Calculated properties

formula & symmetry & system & functional & remark & result & expt. \\
\hline
monoclinic Pt1 S4 Zr1 & P2/m, No. 10 & +0.75% biaxial strain in the (100) plane & r2SCAN+D3(BJ) & - & atomic volume 20.7 A^3/atom & - \\
TiO$_2$-II & - & -3% biaxial strain in the (010) plane & Buckingham (force field) & - & atomic volume 9.7 A^3/atom & unstrained TiO2 (P42/mnm): volume 10.39 Å³/atom (300 K, diffraction) \\
RbCl & Pm-3m & -1.2% biaxial strain in the (110) plane & rSCAN & - & atomic volume 29.5 A^3/atom & unstrained RbCl (Fm-3m): volume 35.63 Å³/atom (diffraction) \\
orthorhombic Ca1 O6 Sr1 Zr2 & Imm2, No. 44 & - & LDA & - & atomic volume 13.0 A^3/atom & - \\
ThB12 & Fm-3m & at 5 GPa & PBEsol & without LO-TO splitting & maximum zone-center phonon frequency (no LO-TO splitting) 996 1/cm & - \\
Se2 Ti1 & - & freestanding sheet & MS2 & - & valence band maximum below the vacuum level 6.30 eV & - \\
BaCd2Sb2 & P-3m1 & - & PET-OMAD-S (machine-learned potential) & - & compression modulus 40 GPa & - \\
rock-salt CaO & Fm-3m & - & HSE06 & - & calculated E$_g$^dir 5.762 eV & smallest direct gap 6.88 eV (NaCl type, single crystal, 2 K, direct gap at X point) \\
BaCdPb2 & Amm2 & - & LDA & - & calculated band gap 0.00 eV & - \\
monoclinic Cd8 S2 Se5 Te1 & Pm, No. 6 & - & rev-vdW-DF2 & - & heat of formation -0.48 eV atom⁻¹ & - \\
Sn2ZrTiO6 & P4mm & - & GW (G₀W₀@PBE) & doubtful: the step to a band edge, which was taken from another method's bands, may not hold here & calculated band gap 2.90 eV & - \\
cubic In1 N1 & F$\bar{4}$3m, No. 216 & +3% biaxial strain in the (111) plane, other dimensions held & PBE & - & energy difference ΔE with respect to the unstrained lattice 23.82 meV atom⁻¹; ⟨σ$_∥$⟩ (tension positive) 7.812 GPa & - \\
trigonal Cd1 O6 Zn5 & P3m1, No. 156 & - & HSE06@PBE & - & calculated band gap 1.72 eV & - \\
Pb2ScNbO6 & P4/mmm & - & r²SCAN & doubtful & electron effective mass 0.47 m₀ & - \\
trigonal Ga2 In2 S1 Se3 & P3m1, No. 156 & - & PBEsol+D3(BJ) & - & orientationally averaged effective hole mass (harmonic average) 0.151 m₀ & - \\
Ge1 Te1 Tl1 & - & freestanding sheet & PET-OMat-S (machine-learned potential) & - & mean in-plane stiffness (2D Young's modulus) 59.39 N/m & - \\
trigonal C1 Hf1 O1 Sr1 & P3m1, No. 156 & - & PBEsol & - & electron effective mass 0.43 m₀ & - \\
cubic Br3 Cl1 Na4 & Pm$\bar{3}$m, No. 221 & +2% biaxial strain in the (001) plane & optB88-vdW & - & atomic volume 26.5 A^3/atom & - \\
monoclinic Mg2 O3 Zn1 & C2/m, No. 12 & -3% biaxial strain in the (010) plane & PBE & - & atomic volume 9.4 A^3/atom & - \\
siderite (FeCO3) & R-3c & -3% uniaxial strain along [1-100] & PET-OMat-S (machine-learned potential) & - & atomic volume 10.1 A^3/atom & unstrained FeCO3 (R-3c): volume 9.75 Å³/atom (diffraction) \\
rhombohedral C2 Hf1 Si1 & R3m, No. 160 & - & PBEsol & - & calculated E$_g$^dir 1.220 eV & - \\
rhombohedral Sb2 Se2 Te1 & R$\bar{3}$m, No. 166 & - & r2SCAN+rVV10 & doubtful: it includes the strain energy of another functional's geometry & heat of formation -0.19 eV atom⁻¹ & - \\
trigonal Se3 Te1 W2 & P3m1, No. 156 & - & HSE06 & - & calculated E$_g$^dir 1.627 eV & - \\
MnSn3Te4 & Pm-3m & - & PBE & - & atomic volume 30.9 A^3/atom & - \\
trigonal Hg1 S2 Zn1 & P3m1, No. 156 & at 3 GPa & PBEsol & - & atomic volume 21.3 A^3/atom & - \\
α-CsPbI3 & Pm-3m & at 2 GPa & PBEsol & - & lattice constant a 6.076 angstrom; crystal density 5.335 g/cm^3; average nearest-neighbor distance ⟨d$_{NN}$⟩ 3.290 angstrom; min. I–1NN distance 3.038 angstrom; d$_{max}$ from I to its first coordination shell 3.038 angstrom; volumetric strain -8.717 % & CsPbI3 (cubic perovskite, Pm-3m) at ambient pressure: a = 6.289 Å \\
alpha-GaAsO$_4$ & - & +1% biaxial strain in the (0001) plane & SevenNet-l3i5 (machine-learned potential) & - & atomic volume 14.8 A^3/atom & unstrained GaAsO4 (P3121): volume 13.61 Å³/atom (173 K, diffraction) \\
As1 Sb1 Se1 Te2 & - & freestanding sheet & optB88-vdW & - & calculated band gap 0.72 eV & - \\
Sb2PClI2 & Pmc21 & - & PBE+D3(BJ) & - & electron effective mass 0.47 m₀ & - \\
antiperovskite Li3OBr & Pm-3m & - & LDA & without LO-TO splitting & maximum zone-center phonon frequency (no LO-TO splitting) 509 1/cm & - \\
L12 FePt$_3$ & - & - & optB88-vdW & not the ground state & DOS within ~0.2 eV of E$_F$ 1.140 states/eV per atom; Fermi velocity averaged over the Fermi surface 2.863 10⁵ m/s; spin polarization P close to the Fermi level -44.00 %; largest single-site spin moment (m$_{max}$) 3.213 μB & ordered moment 3.3 μB (Cu3Au type, for Fe, atomically ordered, neutron diffraction) \\
CuAu-ordered AlGaAs$_2$ & P$\bar{4}$m2, No. 115 & -1% uniaxial strain along [100] & LDA & - & energy difference ΔE with respect to the unstrained lattice 0.824 meV atom⁻¹; uniaxial stress (tension positive) -1.181 GPa & - \\